First-principles data

Experimentally, unstrained BaTiO3 (P4mm) has a volume of 12.86 Å³/atom (diffraction). DFT-PBEsol predicts that tetragonal BaTiO3 in P4mm (biaxial ε_∥ = +1%, (001) plane) has a cell volume per atom of 12.9 Å³/atom.
DFT-PBEsol gives HfCrCN in P3m1 (remark: without LO-TO splitting) an ω_max(Γ) of 730 cm^-1.
HSE06@PBE predicts that BaSi6N8 in Imm2 (+0.5% biaxial strain in the (100) plane) has a calculated VBM–CBM gap of 4.57 eV.
rev-vdW-DF2 predicts that GeTiO3 in R-3 has an a of 5.012 Å, a cell length c of 19.53 Å, a density ρ of 3.951 g cm⁻³ and an average nearest-neighbor distance of 1.923 Å.
DFT-PBEsol predicts that AlInO3 in R3c (+1.6% biaxial strain in the (0001) plane, other dimensions held) has a m_e* of 0.27 m0.
HSE06+D3(BJ)-ATM gives NaCa2LaTi4O12 in P-42m (biaxial ε_∥ = -0.8%, (100) plane) a calculated minimum direct band gap of 3.357 eV.
DFT-PBEsol gives TiVO4 in Pc (+1.12% shear strain between [001] and [010]) a DOS within ~0.4 eV of E_F of 0.380 states/eV per atom, a spin polarization ratio near the Fermi energy of 82.38 %, a max. atomic spin moment m_s of 0.945 Bohr magnetons, a strain energy of 0.622 meV atom⁻¹ and a shearing stress (τ) of 1.795 GPa.
PBE+D4 predicts that AgSe3 in P4/mmm (remark: without LO-TO splitting) has an ω_max(Γ) of 211 cm^-1.
DFT-PBEsol gives ordered Ge2.5Si0.5N4 in Pm (-3.6% (001) biaxial strain, out-of-plane dimension fixed) an average nearest-neighbor distance of 1.768 Å, a shortest bond length from N to its first coordination sphere of 1.709 Å and a maximum distance from N to its first-shell neighbors of 1.840 Å.
DFT-r2SCAN predicts that ThGa2C in R-3m has a density ρ of 8.268 g cm⁻³, an average nearest-neighbor distance of 2.112 Å, an a of 8.351 Å, a cell length c of 11.48 Å and an avg. 1NN shell distance (Ga site) of 1.856 Å.
PBE0@PBE gives MgH2 in Pnma a calculated VBM–CBM gap of 3.47 eV.
B3LYP predicts that Sc2Ge2Te5 in P-3m1 (-3% biaxial strain in the (0001) plane, other dimensions held) has a calculated minimum direct band gap of 1.525 eV.
MACE-MPA-0 (machine-learned potential) gives ordered In0.6Ga0.4Sb in R3m (biaxial ε_∥ = -0.75%, (0001) plane) a cell volume per atom of 33.2 Å³/atom.
DFT-PBEsol predicts that Ca2TiSnO6 in I4/m (remark: without LO-TO splitting) has an ω_max(Γ) of 797 cm^-1.
DFT-PBE predicts that ordered Ga0.8Al0.2P in I-4 (remark: doubtful: it includes the strain energy of another functional's geometry) has a formation energy from the elements of -0.49 eV per atom.
DFT (LDA) gives NbPt2Se6 in C2/m a cell volume per atom of 20.7 Å³/atom.